First-principles data

[DFT (PBEsol)] orthorhombic Ga2Ni3Y [Cmmm] (remark: without LO-TO splitting): top zone-centre optical mode = 307 cm⁻¹
[r²SCAN+rVV10] hexagonal ZnSnSe2 [P63mc]: E_f = -0.54 eV/atom
[HSE06 hybrid DFT] cubic CdPdTi6 [Pm-3]: DOS within ~0.2 eV of E_F = 0.746 states/eV per atom
[r2SCAN meta-GGA] rhombohedral VSr3AsO8 [R3m]: lowest q = 0 optical phonon frequency ν_opt (minus sign if imaginary) = -56.34 cm⁻¹, average high-frequency dielectric constant = 3.373, polarization-averaged long-wavelength refractive index = 1.837, Δn (n_e − n_o) = 0.014
[r2SCAN meta-GGA] hexagonal BiAg2Ni3 [P-6m2]: computed energy gap = 0.00 eV
[HSE06 hybrid DFT] trigonal ordered Ta0.5Nb0.5Mo2 [P-3m1] (remark: doubtful: it includes the strain energy of another functional's geometry): E_f = -0.10 eV/atom
[HISS] monoclinic WVGe2Si2 [C2/m]: computed energy gap = 0.00 eV
[PET-OMAD-S (machine-learned potential)] rhombohedral SnMgO3 [R32]: cell volume per atom = 11.3 Å^3/atom
[DFT (PBEsol)] monoclinic Fe2Cu2Te3S [C2] (remark: not the ground state): DOS within ~0.2 eV of E_F = 0.806 states/eV per atom, spin polarization near E_F = -19.27 %, highest spin magnetic moment among all atomic sites = 2.243 μB
[LC-ωPBE] monoclinic NbBiO4 [C2/c], (001) plane strained biaxially by -2%: lowest q = 0 optical phonon frequency ν_opt (minus sign if imaginary) = 62.48 cm⁻¹
[r2SCAN meta-GGA] CsMgBeI5 [P1] (remark: doubtful): m_h* (harmonic average over directions) = 2.502 m0
[r²SCAN+rVV10] orthorhombic NbZrO4F [P2221] (remark: doubtful: it includes the strain energy of another functional's geometry): E_f = -3.32 eV/atom
[r2SCAN meta-GGA] monoclinic NbYO4 [P2/c], at 2.5 GPa: computed min. direct gap = 4.212 eV; vs observed: NbYO4 (C2/c) at ambient pressure: band gap 4.4 eV (transmittance)
[r2SCAN meta-GGA] triclinic InScK2I4Br2 [P-1]: ε(0) = 13.2
[HSE06 hybrid DFT] rhombohedral SnInRhBa [R3m] (remark: doubtful: it includes the strain energy of another functional's geometry): E_f = -0.58 eV/atom
[rev-vdW-DF2] rhombohedral WS2 (remark: doubtful: two programs disagree under rev-vdW-DF2): κ_L along the c axis at 300 K = 3.265 W/mK; vs observed: WS2 (P63/mmc): thermal conductivity 2.9 W/(m K) (along c, 295 K, frequency-domain thermoreflectance)